the cesium mercury iodide Cs2Hg3I8 (space group #8) was studied in optB88-vdW, where its computed band gap E_g equals 1.47 eV.

cubic La2O3 (space group Ia-3) was studied in HSEsol, where its computed band gap E_g equals 4.84 eV. In the lab, La2O3 (C-form, Ia-3) shows an optical gap of 5.6 eV (film, onset of strong absorption, UV absorption edge).

zircon-type holmium orthovanadate was studied in RPBE (remark: 4f levels left out), where its computed band gap E_g equals 2.92 eV. In the lab, HoVO4 (I41/amd) shows a band gap of 3.79 eV (optical absorption).

Ba2ZnV2O8 (space group P21/c) was studied in PBE0, where its computed band gap E_g equals 6.02 eV.

Within G0W0 from PBE, InSb2S4Cl (space group #12) (on the r2SCAN+rVV10 structure) is found to have a computed band gap E_g of 2.22 eV. Experimentally, InSb2S4Cl (C2/m) has a band gap of 1.8 eV (UV-vis diffuse reflectance).

Within rVV10, hexagonal perovskite Nb4Ba5O15 is found to have a computed band gap E_g of 2.68 eV. As measured, it has a band gap of 3.59 eV (powder, UV-vis diffuse reflectance).

Within r2SCAN+D3, perovskite TiYO3 (space group #62) is found to have a computed band gap E_g of 0.11 eV. In experiments on it, the band gap is 1.0 eV (Mott gap, approximate).

cesium silver bismuth chloride double perovskite was studied in HSE06+D3, where its computed band gap E_g equals 2.80 eV. In the lab, Cs2AgBiCl6 (Fm-3m) shows a band gap of 2.77 eV (double perovskite).

B2 cesium auride was studied in vdW-DF-cx, where its computed band gap E_g equals 0.97 eV. In experiments on CsAu (Pm-3m), the optical gap is 2.6 eV (optical absorption).

Within HSEsol, potassium tetraborate (K2B4O7) (space group #2) is found to have a computed band gap E_g of 6.61 eV.

Within LC-ωPBE, tetragonal PbTiO3 (space group P4mm) (on the r2SCAN structure) is found to have a computed band gap E_g of 8.04 eV.

Within HSE06, the cesium silver telluride CsAg5Te3 (space group #136) (on the r2SCAN+rVV10 structure) is found to have a computed band gap E_g of 0.52 eV.

MnNa2Ge2Se6 (space group #140) (on the r2SCAN+rVV10 structure) was studied in TASK, where its computed band gap E_g equals 2.09 eV. Measurements on MnNa2Ge2Se6 (I4/mcm) find an optical gap of 1.93 eV (an indirect gap, at an unstated temperature, by UV-vis-NIR spectroscopy).

beta-silver iodide (space group #186) (on the r2SCAN+rVV10 structure) was studied in LC-ωPBE, where its computed band gap E_g equals 7.26 eV. Experiment gives it a band gap of 2.8 eV (wurtzite, 300 K).

CsPbI2Br (space group Pnma) was studied in rVV10, where its computed band gap E_g equals 1.88 eV.

Ba2RbP5O15 (space group #7) was studied in revTPSS, where its computed band gap E_g equals 5.61 eV.

perovskite potassium cobalt fluoride (space group #221) was studied in r2SCANh, where its computed band gap E_g equals 3.79 eV.

Within HSE06, CdCl2-type cobalt(II) chloride (space group #166) is found to have a computed band gap E_g of 4.25 eV. In experiments on it, the optical gap is 3.35 eV (single crystal, charge-transfer absorption edge).

Within B3LYP, Ag2CrO4 (space group Pnma) is found to have a computed band gap E_g of 3.26 eV. In experiments on it, the band gap is 1.8 eV.

trigonal selenium (space group #154) was studied in HSE06+D3, where its computed band gap E_g equals 1.54 eV. In the lab, Se (P3221) shows a band gap of 1.74 eV (hexagonal, 300 K).

scheelite-type barium molybdate (space group #88) (on the r2SCAN structure) was studied in G0W0 from r2SCAN, where its computed band gap E_g equals 6.61 eV. As measured, it has an optical gap of 4.5 eV (scheelite, powder, ball-milled 5 h at 500 rpm, crystallite size 24 nm, UV-Vis absorption).

Be2C (space group Fm-3m) was studied in HSE06, where its computed band gap E_g equals 1.92 eV.

Within revPBE+D3, osmium sesquisilicide (Os2Si3) (space group #60) is found to have a computed band gap E_g of 0.87 eV. In the lab, Os2Si3 (Pbcn) shows a band gap of 2.3 eV (direct, approximate).

chalcopyrite AgInS2 (space group I-42d) was studied in LDA, where its computed band gap E_g equals 0.19 eV. Experimentally, it has a band gap of 1.9 eV (chalcopyrite, 298 K, low-temperature form).

Within OFR2, wurtzite zinc sulphide is found to have a computed band gap E_g of 2.34 eV. Experimentally, ZnS (P63mc) has a band gap of 3.91 eV (2H, 2 K, gap at Gamma).

Within r2SCANh, paraelectric antimony sulfoiodide (on the r2SCAN+rVV10 structure) is found to have a computed band gap E_g of 2.36 eV. Experimentally, SbSI (Pnma) has a band gap of 1.89 eV (paraelectric orthorhombic Pnma, single crystal, 300 K, optical absorption spectroscopy).

alpha-tin monoxide was studied in B3LYP (remark: it relaxed far from the starting structure), where its computed band gap E_g equals 3.56 eV. In experiments on it, the band gap is 0.7 eV (indirect, optical absorption).

Within HLE17, Bi7O5F11 (space group #5) (on the r2SCAN structure) is found to have a computed band gap E_g of 4.79 eV. Experimentally, it has a band gap of 4.05 eV (UV-vis diffuse reflectance).

Within LC-ωPBE, Fe2Mo3O8 (space group P63mc) (on the r2SCAN+U structure) is found to have a computed band gap E_g of 7.67 eV. In experiments on it, the band gap is 1.08 eV (300 K, ellipsometry).

Within r2SCANh, Na2Ti6O13 (space group C2/m) (on the r2SCAN structure) is found to have a computed band gap E_g of 4.34 eV. Experimentally, it has a band gap of 3.5 eV (powder).

antimony selenoiodide (SbSeI) (space group #62) (on the r2SCAN+rVV10 structure) was studied in QSGW, where its computed band gap E_g equals 2.41 eV. In the lab, it shows a band gap of 1.61 eV (SbSI type).

Ga2BaSi2O8 (space group #15) was studied in r2SCANh, where its computed band gap E_g equals 5.76 eV.